{"compound": "VIrO4", "space_group": "Pc", "method": "HSE06", "calculated band-gap energy [eV]": 0.58}
{"compound": "AgRbCs2F6", "space_group": "Fm-3m", "method": "r2SCANh", "net magnetic moment μ [μB/atom]": 0.00}
{"compound": "BaSbO2Cl", "space_group": "Cmcm", "method": "HSE06", "calculated band-gap energy [eV]": 4.02}
{"compound": "Ti2Cu2Eu2Ba2O11", "space_group": "P4/mmm", "method": "r²SCAN", "cell volume per atom [Å3/atom]": 12.5, "lab value": "volume 12.52 Å³/atom (diffraction)"}
{"compound": "KGaF3", "space_group": "P-3m1", "method": "r2SCAN+rVV10", "theoretical density [g cm⁻³]": 2.90, "E_compound − E_competing phases [meV atom⁻¹]": 122, "atomization energy per atom [eV/atom]": 4.06}
{"compound": "ZnMoO4", "space_group": "P63mc", "method": "r²SCAN", "cell volume per atom [Å3/atom]": 25.5, "lab value": "ZnMoO4 (P-1): volume 14.27 Å³/atom (diffraction)"}
{"compound": "MnVO4", "space_group": "I41md", "method": "PBE+U", "net magnetic moment μ [μB/atom]": 0.67}
{"compound": "RhMn3Ge4", "space_group": "R3", "method": "r²SCAN", "cell volume per atom [Å3/atom]": 14.3}
{"compound": "Mg2PdH4", "space_group": "I-42m", "method": "r2SCANh", "cell volume per atom [Å3/atom]": 11.1}
{"compound": "V3AsTe3", "space_group": "P63/m", "method": "r²SCAN", "cell volume per atom [Å3/atom]": 24.3}
{"compound": "Rb2CoMnO4", "space_group": "I-4", "method": "r²SCAN", "theoretical density [g cm⁻³]": 4.53, "E_compound − E_competing phases [meV atom⁻¹]": 44, "atomization energy per atom [eV/atom]": 4.28, "total density of states (TDOS) at E_F [per eV per atom]": 0.28}
{"compound": "TiDyO3Cl", "space_group": "C2/m", "method": "r²SCAN", "theoretical density [g cm⁻³]": 5.47, "E_compound − E_competing phases [meV atom⁻¹]": -23}
{"compound": "AuCuCs2Cl6", "space_group": "I4/mmm", "method": "HSE06", "formation energy per atom [eV/atom]": -1.21}
{"compound": "InAuBa2O6", "space_group": "Fm-3m", "method": "r2SCAN+rVV10", "theoretical density [g cm⁻³]": 8.10, "E_compound − E_competing phases [meV atom⁻¹]": 58, "atomization energy per atom [eV/atom]": 4.62}
{"compound": "V3Cr2Al3O12", "space_group": "R3", "method": "r2SCAN+U", "remark": "the magnetic order is undecided", "largest site-resolved magnetic moment [μB]": 2.41, "spontaneous magnetization [T]": 0.12, "E(lowest non-FM order) − E(FM) [meV per magnetic atom]": -25}
{"compound": "AcVO4", "space_group": "I41/amd", "method": "HSE06", "calculated smallest direct gap [eV]": 4.74}